Simulation summary

* Ga4Ir5SiO20 in #65: r²SCAN magnetic moment 0.00 Bohr magnetons per atom
* CaMgPCl in P-3m1, (0001) surface: r²SCAN ionisation energy 5.81 eV
* Ir9O in P21/m: r²SCAN ΔE_f 0.03 eV per atom
* sodium bismuth niobium oxide (Na7Bi2Nb5O21) in #148, (0001) surface: r²SCAN ionisation energy 5.54 eV
* CuMg4Zn12Be2AlTe20 in #82, Li_Zn: the study of a defect (r²SCAN, against HSE06's band edges, with one trapped carrier's self-interaction removed) defect formation energy E_f (E_F at midgap, most favorable chemical potentials) -0.19 eV
* Ta6Au7C4 in R3m: r²SCAN B_0 208 GPa
* Na2SrTeI2 in #129: r²SCAN+rVV10 closest approach in energy of the top valence band to the next lower band around the VBM 0.00 eV, effective hole mass m_h* along the direction of smallest mass 0.45 m_e, splitting between the spin-up and spin-down valence band maxima 0.00 eV, energy separation between the highest and second-highest valence bands at the VBM k-point 0.00 eV
* silver aluminium telluride in #122: r²SCAN+rVV10 ρ_calc 5.35 g/cm^3, formation energy with respect to competing phases -35 meV atom⁻¹, energy of cohesion 3.36 eV per atom
* wurtzite gallium(III) arsenide, (10-13) surface: r²SCAN surface energy 0.79 J m⁻²; vs experiment: GaAs (zinc-blende, F-43m): surface energy = 0.86 J/m² ((110) face)
* cubic Laves phase ZrMo2: r²SCAN ΔE_f -0.13 eV per atom; vs experiment: formation enthalpy = -17.4 kJ/mol (powder, high-temperature direct synthesis calorimetry)
* strontium nitride chloride in #166: r²SCAN shear modulus μ 33 GPa, modulus of elasticity 82 GPa
* Cd3In3As2PSe3 in #8, carriers: electrons: HSE smallest vertical energy difference, up to 5 eV, between the electron band and the next band near the conduction band edge in HSE06 1.42 eV
* barium lead oxide (BaPbO2) in #15, element: O, temperature: 1200, vacancies: 2: PET-MAD corrected by r²SCAN, by classical dynamics log₁₀ of the oxygen self-diffusion coefficient (or its upper limit) from molecular dynamics with a DFT-corrected interatomic potential at 1200 K with 2% of O sites vacant -7.04 cm²/s, base-10 logarithm of the oxygen ion conductivity (or its upper limit) at 1200 K with 2% vacancies on the oxygen sublattice from molecular dynamics using a DFT-corrected interatomic potential -1.89 S/cm, activation energy for O diffusion with 2% O vacancies from MD with a DFT-corrected potential 1.11 eV
* Mg4Al15Si13N35 in P3m1: r²SCAN ρ_calc 3.11 g/cm^3, formation energy with respect to competing phases 82 meV atom⁻¹, energy of cohesion 5.69 eV per atom
* orthorhombic strontium stannate in #62, (010) surface: r²SCAN surface energy 1.42 J m⁻²
* titanium molybdenum gold carbide (Ti3Mo2Au3C4) in #194: r²SCAN ΔE_f -0.51 eV per atom